1. Na2AgPO4 (I-42m, tetragonal): PBEsol+D3(BJ) (remark: doubtful: it includes the strain energy of another functional's geometry) E_f -1.83 eV per atom
2. HgZn2CdSSe3 (Cm, monoclinic): DFT-PBEsol polycrystalline longitudinal sound velocity 3.816 km s⁻¹, transverse acoustic velocity v_T in polycrystalline form 1.875 km s⁻¹, elastic Debye temperature θ_D 216.3 K
3. VAsO5 (P4/nmm): PET-OMat-S+D3(BJ) (machine-learned potential) (remark: without LO-TO splitting) maximum zone-center phonon frequency (no LO-TO splitting) 983 cm-1
4. ZrMoV4 (F-43m): DFT-PBEsol crystal density 7.277 g cm⁻³, mean nearest-neighbour distance 2.651 Å, lattice parameter a 7.093 Å, average distance from the Mo site to its 16 nearest neighbors 2.973 Å
5. BiSeI (C2/m, monoclinic): MS-PBEl hole conductivity effective mass (directional harmonic mean) 0.774 m₀
6. CdSnBr6 (R-3): BEEF-vdW m_e* 0.36 m₀
7. Rb2SnCl2I4 (C2/m): DFT-HSE06 (remark: doubtful) hole conductivity effective mass (directional harmonic mean) 0.909 m₀
8. anti-NiAs-type NbN, -0.8% strain applied along the [0001] axis: DFT-PBEsol calculated VBM–CBM gap 0.00 eV [experiment: unstrained NbN (Fm-3m): band gap 0 eV (a metal, no gap)]
9. LaYCuZn (F-43m, cubic), lattice fixed to that of LaYAgZn: MS2 mean density of states in a window of roughly ±0.2 eV centred on E_F 0.938 states/eV per atom, avg. Fermi velocity v_F 3.326 10⁵ m/s
10. ScIrGa2 (Cmcm, orthorhombic), pressurized to 4.5 GPa: DFT-r2SCAN V/N 16.2 Å³/atom
11. ZrNbTi2N4 (Pmm2): TM mean density of states in a window of roughly ±0.2 eV centred on E_F 0.449 states/eV per atom
12. Zn2HgSeTe2 (Cm, monoclinic): DFT-HSE06 calculated direct gap E_g,dir 1.101 eV
13. KLiTa2O6 (Fm-3m): r2SCAN+D3(BJ) (remark: doubtful) hole conductivity effective mass (directional harmonic mean) 1.541 m₀
14. CdMg2SeTe2 (C222), on the lattice of CdMg2STe2: DFT-r2SCAN (remark: without LO-TO splitting) maximum zone-center phonon frequency (no LO-TO splitting) 314 cm-1
15. Li2TaBiO6 (R3, rhombohedral), under biaxial strain of +0.5% in the (0001) plane: DFT-PBEsol lowest zone-center optical phonon frequency (negative if imaginary) 154.7 cm-1, mean electronic dielectric constant ε_∞ 6.120, static refractive index n(0) averaged over directions 2.474, extraordinary minus ordinary refractive index 0.108
16. In5Al2Sb7 (I-4m2): PET-OMat-S (machine-learned potential) elastic stiffness constant C44 26.96 GPa, VRH Poisson's ratio 0.288, Vickers hardness (empirical model) 2.970 GPa, polycrystalline longitudinal sound velocity 3.606 km s⁻¹, transverse acoustic velocity v_T in polycrystalline form 1.969 km s⁻¹, elastic Debye temperature θ_D 200.6 K
17. CuPdAs (F-43m): PBEsol+SOC mean density of states in a window of roughly ±0.2 eV centred on E_F 0.518 states/eV per atom
18. Lu2TeS (R3m, rhombohedral): PET-MAD-S 1.6 (machine-learned potential) E_f -1.74 eV per atom
19. Ag2CaSiSSe3 (Cm): DFT (LDA) (remark: doubtful: it includes the strain energy of another functional's geometry) E_f -0.68 eV per atom
20. MgPtAgIn (F-43m, cubic): PET-OMAD-S (machine-learned potential) E_f -0.44 eV per atom
21. RbCdP (P-6m2, hexagonal): r2SCAN+D3(BJ) calculated direct gap E_g,dir 0.586 eV
22. Nb2Os (P-3m1, trigonal): DFT-r2SCAN (remark: without LO-TO splitting) maximum zone-center phonon frequency (no LO-TO splitting) 251 cm-1
23. Li3NbO4 (I4/mmm, tetragonal): DFT-HSE06 E_f -2.49 eV per atom
24. IrGe (Pnma, orthorhombic): PET-OMat-S (machine-learned potential) E_f -0.32 eV per atom [experiment: formation enthalpy -66.21 kJ/mol (direct synthesis calorimetry)]
25. PbZn4Se2Te3 (R3m, rhombohedral): PBEsol+D3(BJ) (remark: doubtful) m_e* 0.70 m₀
26. Sn3GeSi2 (Imm2): SG4 mean density of states in a window of roughly ±0.2 eV centred on E_F 0.062 states/eV per atom
27. CoNiGa2 (P4/mmm): DFT-r2SCAN E_f -0.30 eV per atom
28. Sn5GeSi4C2 (Cm, monoclinic): DFT-r2SCAN lowest zone-center optical phonon frequency (negative if imaginary) 64.09 cm-1
29. AuPSe2 (Pm, monoclinic): r2SCAN+D3(BJ) V/N 24.6 Å³/atom
30. SrPdCuGe2 (I-4m2): PET-OMAD-S (machine-learned potential) V/N 18.7 Å³/atom
31. Zn3LaAl8 (P3m1): HISS mean density of states in a window of roughly ±0.4 eV centred on E_F 0.371 states/eV per atom
32. Cd5S3Te2 (I-4m2): rev-vdW-DF2 E_f -0.56 eV per atom